When W<sub>2</sub>Mo<sub>5</sub>CrN<sub>8</sub> [Pm] (uniaxial [010] strain of -1%) is calculated with PBEsol, the first-shell Mo bond distance (max.) is 2.208 Å and the strain averaged over the two transverse directions is 0.238 %.

We ran PBE on PbSrTi<sub>2</sub>O<sub>6</sub> [P4mm] (in the unit cell of BaSrTi<sub>2</sub>O<sub>6</sub>) (remark: doubtful) and found that its hole conductivity effective mass (directional harmonic mean) is 1.596 m₀.

When YNbO<sub>4</sub> [P2<sub>1</sub>/c] is calculated with r2SCAN, the cell length a is 5.835 Å, the b-axis lattice constant is 4.970 Å, the c-axis length is 5.786 Å, the ρ is 5.187 g/cm3, the mean NN distance is 2.010 Å and the conventional unit-cell parameter β is 110.3 degrees. Measurements on YNbO4 (C2/c) find a density of 5.52 g/cm³.

When NaCl-type GdBi is calculated with LDA, the magnetization M is 3.52 Bohr magnetons per atom.

We ran MACE-MPA-0 (machine-learned potential) on IrCo<sub>2</sub> [I4/mcm] and found that its mean atomic volume is 13.5 Å^3/atom.

When PbZnSnSe<sub>4</sub> [I-4] is calculated with PET-OMAD-S (machine-learned potential), the mean atomic volume is 30.1 Å^3/atom.

When CuTe<sub>2</sub>I [P2<sub>1</sub>/c] is calculated with PBE+D3(BJ), the mean atomic volume is 29.5 Å^3/atom. Experiment gives CuTe2I (P21/c) a volume of 30.99 Å³/atom (diffraction).

We ran HSE06@PBE on trigonal AlInGa2O6 [P-3m1, No. 164] (+1.5% biaxial strain in (10-10), no Poisson relaxation) and found that its calculated band gap is 3.27 eV.